Calculated properties

Crystal, Space group, Case, measured, Method, Volume [Å3/atom]
Ge7C, P3m1, -0.8% (0001) biaxial strain, -, r2SCAN, 19.8
marcasite-type RuAs2, Pnnm, +1.6% (001) biaxial strain, unstrained RuAs2 (Pnnm): volume = 16.61 Å³/atom (diffraction), MACE-MPA-0 (machine-learned potential), 17.5